We ran MACE-MPA-0 (machine-learned potential) on Ag3Sn (space group P6_3/mmc, No. 194) and found that its VRH shear modulus G is 17.91 GPa, its Young's modulus E in the Hill approximation is 48.98 GPa, its stiffness matrix element C11 is 85.90 GPa, its stiffness matrix element C12 is 51.26 GPa, its stiffness matrix element C13 is 48.29 GPa and its stiffness matrix element C33 is 85.61 GPa. In the lab, Ag3Sn (Pmmn) shows a Young's modulus of 78.9 GPa (nanoindentation). When Fe6Mn2Co (space group R-3) is calculated with PET-OMat-S (machine-learned potential), the VRH shear modulus G is 83.38 GPa, the Young's modulus E in the Hill approximation is 214.1 GPa, the largest normal-mode wavenumber at the simulation cell's Brillouin-zone center is 291.0 cm⁻¹, the energy of mixing ΔE_mix (reference states: Fe2Co and Fe2Mn, both in space group P-3m1) is 5.469 meV per atom, the Poisson's ratio (Hill) is 0.284 and the longitudinal wave velocity of the polycrystalline aggregate is 5.795 km s⁻¹. When Sc3Zn2In (space group P4/mmm) is calculated with PET-OMat-S (machine-learned potential), the VRH shear modulus G is 37.62 GPa, the Young's modulus E in the Hill approximation is 95.93 GPa, the stiffness matrix element C11 is 96.06 GPa, the stiffness matrix element C12 is 55.50 GPa, the stiffness matrix element C13 is 61.60 GPa and the stiffness matrix element C33 is 90.16 GPa. When Ta2RuCoNi4 (space group Cmmm, No. 65) is calculated with SevenNet-l3i5 (machine-learned potential), the VRH shear modulus G is 64.48 GPa, the Young's modulus E in the Hill approximation is 176.4 GPa, the largest normal-mode wavenumber at the simulation cell's Brillouin-zone center is 268.7 cm⁻¹, the energy of mixing ΔE_mix (reference states: Ta2RuCo5 and Ta2RuNi5, both in space group Cmmm) is 2.170 meV per atom, the Poisson's ratio (Hill) is 0.368 and the longitudinal wave velocity of the polycrystalline aggregate is 5.026 km s⁻¹.